When NaClO2 [C2/c] is calculated with evGW0, the theoretical E_gap is 6.5 eV. When TlCsSb2O4 [P-1] is calculated with r²SCAN+rVV10, the theoretical E_gap is 2.2 eV. When LaBeSi [P63/mmc] is calculated with r2SCAN, the theoretical E_gap is 0.0 eV. When SmNaSe2 [R-3m] is calculated with HSE06 (remark: 4f levels left out), the theoretical E_gap is 2.5 eV. Experiment gives CuBiSCl2 (Cmcm) a band gap of 1.25 eV (orthorhombic Cmcm, powder, UV-vis-NIR diffuse reflectance). When CuBiSCl2 [Cmcm] is calculated with HSE06, the theoretical E_gap is 1.7 eV. Experimentally, SrGeO3 (Pm-3m) has a band gap of 2.7 eV (cubic perovskite). When SrGeO3 [Pm-3m] is calculated with DD-r²SCANH with spin-orbit coupling, the theoretical E_gap is 3.1 eV. When Re2O3NF2 [Pmmm] is calculated with r²SCAN+rVV10, the theoretical E_gap is 0.0 eV. We ran HSE06 on ZrCl [R-3m] and found that its theoretical E_gap is 0.0 eV. We ran DD-r²SCANH on CaK2H4 [I4/mmm] and found that its theoretical E_gap is 6.4 eV. We ran r2SCAN on AcTaO4 [Cmc21] and found that its theoretical E_gap is 3.8 eV. We ran HSE06 on MoTl2O4 [Fd-3m] and found that its theoretical E_gap is 2.6 eV. When Bi2Au3K2Cs [R-3m] is calculated with HSE06, the theoretical E_gap is 1.2 eV. When BaSn2Te2S [Imm2] is calculated with HSE06, the theoretical E_gap is 0.7 eV. We ran r2SCAN on α-Na2S2 [P-62m] and found that its theoretical E_gap is 1.2 eV. When Ba2SrNbO6H [P1] is calculated with evGW0, the theoretical E_gap is 6.0 eV. As measured, AgTe3 (phase not stated) has a band gap of 0 eV (a metal, no gap). When AgTe3 [Im-3m] is calculated with r2SCAN, the theoretical E_gap is 0.0 eV.